Calculated properties

formula  symmetry  case  method  volume [Å³ per atom]  expt.
PdZnAs  F4̄3m  -  DFT (r2SCAN)  17.4  -
Be₂VO₃F₃  C2  -  DFT (r2SCAN)  12.5  -
LiLaSb2  P4/nmm  -  DFT (r2SCAN)  27.0  -
NH₄Ga(HPO₃)₂  P6₃  -  DFT (r2SCAN)  9.7  -
LiLu₂Pd₃  P4/mmm  -  DFT (PBEsol)  17.5  -
stannous fluoride  Pbcn  -  DFT (r2SCAN)  17.5  SnF2 (P212121): volume 18.11 Å³/atom (diffraction)
Fe3V3AsTe3  R3m  -  DFT (r2SCAN)  19.4  -
beta-K2SO4-type barium orthosilicate  -  -  DFT (r2SCAN)  16.0  volume 15.84 Å³/atom (diffraction)
vacancy-ordered double perovskite Rb2TeCl6  Fm-3m  -  r²SCAN+rVV10  29.0  volume 29.77 Å³/atom (diffraction)
Ba₂As  R3̄m  -  r²SCAN+rVV10  52.5  Ba2As (I4/mmm): volume 38.07 Å³/atom (diffraction)
Ge₂SbSeBr₂  P3̄m1  -  HSE06+D3  26.7  -
CaY₂Al₂  Pmmn  nonmagnetic calculation  DFT (r2SCAN)  29.3  -
ScFeRh₂  Fm3̄m  -  DFT (r2SCAN)  14.8  -
LiGeSbTe3  Cm  -  r²SCAN+rVV10  27.8  -
Na₈Te₃F₂  I4̄m2  -  DFT (r2SCAN)  22.8  -
Pa5Si3  P63/mcm  -  DFT (r2SCAN)  22.9  -